{"compound": "S2 Se3 Te2 Zn7", "space_group": "R3m", "method": "HSE06", "calculated direct band gap [eV]": 1.284, "reciprocal of the direction-averaged inverse hole effective mass [m0]": 0.318}
{"compound": "ordered Al0.5In1.5SSe2", "space_group": "Cm", "method": "r2SCAN", "calculated direct band gap [eV]": 1.846}
{"compound": "HfTiN2O", "space_group": "I4mm", "system": "+1.6% biaxial strain in the (110) plane", "method": "HSE12", "calculated direct band gap [eV]": 2.783}
{"compound": "ZnCN2", "space_group": "I-42d", "system": "at 4 GPa", "method": "PBEsol", "calculated direct band gap [eV]": 3.769}
{"compound": "hexagonal BaBr2", "system": "-3% uniaxial strain along [1-100]", "method": "HSE06", "calculated direct band gap [eV]": 5.045}
{"compound": "Al1 Cl6 Cs2 Li1", "space_group": "Fm-3m", "system": "at 1 GPa", "method": "PBE0-1/3", "calculated direct band gap [eV]": 6.881}
{"compound": "ordered Ga0.25Sc0.25In0.5N", "space_group": "C2/m", "method": "PBEsol", "calculated direct band gap [eV]": 1.298}
{"compound": "MgCd2S3", "space_group": "Cmc21", "method": "HSEsol", "calculated direct band gap [eV]": 2.813}
{"compound": "Ga1 P1 Se2 Te2", "space_group": "P1", "method": "PBEsol", "calculated direct band gap [eV]": 1.186}
{"compound": "ordered Sn0.5Ge0.5Se2", "space_group": "C2/m", "system": "-1.5% biaxial strain in the (100) plane", "method": "optB88-vdW", "remark": "doubtful: the gap is so narrow that the bands may be crossed or inverted", "calculated direct band gap [eV]": 0.273}
{"compound": "chalcopyrite CdSiP2", "system": "-0.5% biaxial strain in the (001) plane", "method": "LDA", "calculated direct band gap [eV]": 1.287, "experiment": "unstrained CdSiP2 (I-42d): smallest direct gap = 2.71 eV (300 K, reflectance spectra)"}
{"compound": "Cs1 In1 Te2", "space_group": "I-4m2", "method": "TPSSh", "calculated direct band gap [eV]": 1.414}
{"compound": "Bi2 O2 Te1", "space_group": "I4/mmm", "method": "HSE06", "calculated direct band gap [eV]": 1.720}
{"compound": "Ga2 S1 Si1", "space_group": "I-42d", "system": "+2% uniaxial strain along [100], other dimensions held", "method": "HSE06", "calculated direct band gap [eV]": 2.022, "strain-induced change in total energy [meV atom⁻¹]": 2.755, "uniaxial stress (tension positive) [GPa]": 2.015}
{"compound": "Ca1 Cs1 H4 Rb1", "space_group": "I4mm", "system": "+1.5% shear strain between [100] and [001]", "method": "PBE0", "calculated direct band gap [eV]": 4.954}
{"compound": "rock-salt YN", "space_group": "Fm-3m", "system": "-1.5% uniaxial strain along [001]", "method": "r2SCAN", "calculated direct band gap [eV]": 0.910, "experiment": "unstrained YN (Fm-3m): smallest direct gap = 1.45 eV (powder, optical absorption edge)"}
{"compound": "Be2 Cd3 Se5", "space_group": "R3m", "method": "DD-r²SCANH", "calculated direct band gap [eV]": 2.298}
{"compound": "ordered AlAs0.4Sb0.6", "space_group": "I-4m2", "method": "HSE06", "calculated direct band gap [eV]": 1.714}
{"compound": "Au1 Ga1 Se2", "space_group": "P42/m", "system": "-1% biaxial strain in the (110) plane", "method": "HSE06", "calculated direct band gap [eV]": 3.767}
{"compound": "InB3P2Sb2", "space_group": "P3m1", "method": "HISS", "remark": "doubtful", "calculated direct band gap [eV]": 0.426}
{"compound": "KO", "space_group": "C2/m", "method": "r²SCAN+D4", "calculated direct band gap [eV]": 2.826}
{"compound": "ordered BaSe0.5Te0.5", "space_group": "P4/mmm", "method": "r2SCAN", "calculated direct band gap [eV]": 2.126}
{"compound": "Rb2 Sn1 Te4 Zn2", "space_group": "C2/m", "method": "HSE06", "calculated direct band gap [eV]": 1.423, "reciprocal of the direction-averaged inverse hole effective mass [m0]": 0.679}
{"compound": "Mg2SnSe4", "space_group": "I-42m", "system": "on the lattice of Mg2GeSe4", "method": "r2SCAN", "calculated direct band gap [eV]": 2.187}
{"compound": "Rb2HOBr", "space_group": "P21/m", "system": "+1% uniaxial strain along [001]", "method": "rMS-RPBEl", "calculated direct band gap [eV]": 3.985}
{"compound": "InGa2AlO6", "space_group": "R-3", "system": "+1.5% biaxial strain in the (0001) plane", "method": "PBEsol", "calculated direct band gap [eV]": 2.465}
{"compound": "C7 Pb1 Si6", "space_group": "I-4m2", "method": "MGGAC", "calculated direct band gap [eV]": 1.454}
{"compound": "Ga4 O7 Sr1", "space_group": "C2/c", "system": "+0.8% uniaxial strain along [001]", "method": "PBEsol", "calculated direct band gap [eV]": 2.592}
{"compound": "ordered Sc0.5In0.5N", "space_group": "Pmma", "method": "RS-DDH", "calculated direct band gap [eV]": 2.080}
{"compound": "In2 Mg1 Se4", "space_group": "I-42m", "system": "+1.6% biaxial strain in the (110) plane", "method": "HISS", "calculated direct band gap [eV]": 2.332, "strain-induced change in total energy [meV atom⁻¹]": 3.218, "average in-plane normal stress (+ tensile, − compressive) [GPa]": 1.111}
{"compound": "cubic K2SiH6", "space_group": "Fm-3m", "method": "HSE06", "calculated direct band gap [eV]": 3.553}
{"compound": "Al2 S3", "space_group": "R-3", "method": "HSE12+SOC", "calculated direct band gap [eV]": 3.693, "experiment": "Al2 S3 (α, P61): band gap = 4.1 eV (300 K)"}